Mg3(PO4)2·22H2O (P-1): calculated and measured properties

Density: lab: 1640 kg/m³, or 1.64 g/cm³ (288 K) | calculated: r2SCAN+rVV10 1.72 g/cm³
Volume: lab: 8.44 Å³/atom (diffraction) | calculated: r2SCAN+rVV10 8.06 Å³/atom